First-principles data

When Cs2MgH4 (I4/mmm) is measured, a = 4.326, c = 14.76 Å (X-ray and neutron powder diffraction at ambient conditions). At the r2SCAN level, Cs2MgH4 [I4/mmm, #139] shows a unit-cell parameter a of 4.293 Å and a cell parameter along the c axis of 14.85 Å.
According to r²SCAN+rVV10, an As atom occupying a Si lattice site in ordered Ge0.75Si0.25 [R-3, #148] (1 in 16) has a substitutional energy of 0.07 eV.
At the LDA level, Ba3PdO4 [I4/mmm] shows a median energy of optical excitations of 5.871 eV.
At the PBEsol level, the (100) surface of BaPt4Si4 [I4/m, #87] (8.4 Å film) shows a surface energy of 1.36 J/m2.
At the r2SCAN level, a neutral Al-on-Sc antisite defect in Sc2Ga2Al [P4/mbm, #127] (30-atom cell) shows an average outward relaxation of the first-neighbor shell around the defect of -0.014 Å and a maximum displacement of a host atom from its unrelaxed position of 0.082 Å.
According to LDA, PtTe2 [P-3m1] has a density of electronic states g(E) within roughly 0.4 eV on either side of the Fermi level of 0.400 states/eV per atom.
According to r²SCAN+rVV10, the (10-10) surface of BaV2CoO8 [P-3, #147] (13.4 Å film) has a net magnetization of 0.08 Bohr magnetons per atom.
As measured, UNi2 (P63/mmc) has a = 4.97, c = 8.253 Å (single crystal, single-crystal diffraction) and a density of 13.46 g/cm³ (C14). According to PBEsol, C14 Laves phase UNi2 has a unit-cell parameter a of 4.840 Å, a cell parameter along the c axis of 8.128 Å, a mass density of 14.32 g/cm3, a mean nearest-neighbour (NN) spacing of 2.555 Å and a minimum interatomic distance of 2.403 Å.